Computed values

Task: estimate the DFT-PBEsol result for Ga2Al3As2Sb3 (R3m).
Answer: enthalpy of formation -0.18 eV/atom

Task: estimate the r2SCAN+SOC result for ordered Ba0.5Sr0.5IrRh2In4 (P2/m) (remark: doubtful: it includes the strain energy of another functional's geometry).
Answer: enthalpy of formation -0.40 eV/atom

Q: What does mBEEF give for As2 Hf1 Mn4 (P4_2/mnm) (remark: doubtful: it includes the strain energy of another functional's geometry)?
A: The enthalpy of formation is -0.18 eV/atom.

Q: What does hybrid DFT (HSE06) give for Al2 As5 B4 Sb1 (Cm) (remark: doubtful: it includes the strain energy of another functional's geometry)?
A: The enthalpy of formation is 0.02 eV/atom.

Q: What does TM give for P2 Sr1 Zn2 (I4/mmm) (remark: doubtful: it includes the strain energy of another functional's geometry)?
A: The enthalpy of formation is -0.63 eV/atom.

Q: What does DFT-PBEsol give for Mo1 Ni2 Ru2 Si6 Ta1 (Cm)?
A: The enthalpy of formation is -0.33 eV/atom.

Q: What does DFT (LDA) give for black orthorhombic caesium lead triiodide (remark: doubtful: it includes the strain energy of another functional's geometry)?
A: The enthalpy of formation is -1.30 eV/atom.
In experiments on CsPbI3 (Pnma), the formation enthalpy is -538.9 kJ/mol, or -1.117 eV/atom (solution calorimetry in DMSO).

Task: estimate the DFT (LDA) result for MgAlFe2Ni4C2 (I4/mmm) (remark: doubtful: it includes the strain energy of another functional's geometry).
Answer: enthalpy of formation -0.15 eV/atom

Q: What does DFT-PBEsol give for Mg1 Mn2 Rh3 (P4/mmm)?
A: The enthalpy of formation is -0.20 eV/atom.

Q: What does SevenNet-0+D3(BJ) (machine-learned potential) give for Ca4O3F2 (C2/m)?
A: The enthalpy of formation is -3.33 eV/atom.

Task: estimate the DFT (r2SCAN) result for Au1 Ba1 Lu1 Te3 (Cmcm).
Answer: enthalpy of formation -1.39 eV/atom

Task: estimate the DFT-PBEsol result for P2 Pd8 Zn3 (Cmmm).
Answer: enthalpy of formation -0.46 eV/atom

Q: What does DFT (r2SCAN) give for Co2NiPd2Si10 (Immm)?
A: The enthalpy of formation is -0.31 eV/atom.

Task: estimate the r2SCAN+SOC result for Al1 In1 Sc1 Y1 (F-43m).
Answer: enthalpy of formation -0.49 eV/atom

Task: estimate the DFT-PBEsol result for Hf4Zr2FeAs2 (Amm2).
Answer: enthalpy of formation -0.68 eV/atom

Task: estimate the hybrid DFT (HSE06) result for ordered B2CSe0.25S0.75 (C2).
Answer: enthalpy of formation -0.16 eV/atom